PBE predicts that filled skutterudite CeOs₄P₁₂ has an elastic constant C33 of 340 GPa, an elastic constant C44 of 117 GPa and an elastic constant C66 of 117 GPa.

LDA gives tetragonal Ca₂MgSi₂O₇ (dicalcium magnesium disilicate) (P4̄2₁m) an elastic constant C33 of 169 GPa, an elastic constant C44 of 28.4 GPa and an elastic constant C66 of 62.1 GPa. In experiments on it, the C33 is 151 GPa (295 K, piezoelectric resonance), the C44 is 30 GPa (295 K, piezoelectric resonance) and the C66 is 54 GPa (295 K, piezoelectric resonance).

rev-vdW-DF2 gives rocksalt sodium bromide (Fm3̄m) an elastic constant C33 of 47.1 GPa, an elastic constant C44 of 10.1 GPa and an elastic constant C66 of 10.1 GPa. Experiment gives it a C44 of 10.7 GPa (4.2 K).

RPBE predicts that rocksalt terbium(III) nitride has an elastic constant C33 of 297 GPa, an elastic constant C44 of 116 GPa and an elastic constant C66 of 116 GPa.

revPBE predicts that hausmannite (manganomanganic oxide) has an elastic constant C33 of 105 GPa, an elastic constant C44 of 41.3 GPa and an elastic constant C66 of 25.0 GPa.

PBE predicts that spinel-type dipotassium tetracyanozincate has an elastic constant C33 of 24.4 GPa, an elastic constant C44 of 4.0 GPa and an elastic constant C66 of 4.0 GPa.

vdW-DF2 gives cubic YAl₂ (yttrium dialuminide) (Fd3̄m) an elastic constant C33 of 159 GPa, an elastic constant C44 of 49.0 GPa and an elastic constant C66 of 49.0 GPa.

optB88-vdW predicts that wurtzite zinc monoxide (P6₃mc) has an elastic constant C33 of 210 GPa, an elastic constant C44 of 36.2 GPa and an elastic constant C66 of 39.7 GPa. As measured, ZnO (P63mc) has a C33 of 209.5 GPa (hexagonal), a C44 of 42.47 GPa and a C66 of 44.29 GPa (wurtzite).

r2SCAN0 predicts that hcp holmium (P6₃/mmc) (remark: perhaps far from converged in the k-mesh) has an elastic constant C33 of 113 GPa, an elastic constant C44 of 35.4 GPa and an elastic constant C66 of 34.1 GPa. Experimentally, it has a C33 of 79.6 GPa (single crystal) and a C44 of 25.9 GPa (single crystal).

PBEsol predicts that hexagonal Cr₂GaC (chromium gallium carbide) (P6₃/mmc) has an elastic constant C33 of 362 GPa, an elastic constant C44 of 144 GPa and an elastic constant C66 of 131 GPa.

r2SCAN+D4 gives sylvanite AgAuTe₄ an elastic constant C33 of 83.5 GPa, an elastic constant C44 of 16.1 GPa and an elastic constant C66 of 27.0 GPa.

r2SCAN predicts that zincblende gallium monoarsenide (F4̄3m) has an elastic constant C33 of 117 GPa, an elastic constant C44 of 60.4 GPa and an elastic constant C66 of 60.4 GPa. When it is measured, the C44 is 59.44 GPa (single crystal, 300 K).

BLYP gives tetragonal CsPb₂Br₅ an elastic constant C33 of 10.0 GPa, an elastic constant C44 of 3.2 GPa and an elastic constant C66 of 9.0 GPa.

vdW-DF-cx predicts that Ti₂GaN MAX phase has an elastic constant C33 of 295 GPa, an elastic constant C44 of 130 GPa and an elastic constant C66 of 116 GPa.

HSEsol predicts that cubic ZrB₁₂ (zirconium dodecaboride) (Fm3̄m) has an elastic constant C33 of 465 GPa, an elastic constant C44 of 275 GPa and an elastic constant C66 of 275 GPa. When it is measured, the C44 is 265 GPa (low-temperature measurement).

r2SCAN0 predicts that body-centered orthorhombic beryllium dihydride has an elastic constant C33 of 97.2 GPa, an elastic constant C44 of 34.1 GPa and an elastic constant C66 of 25.6 GPa.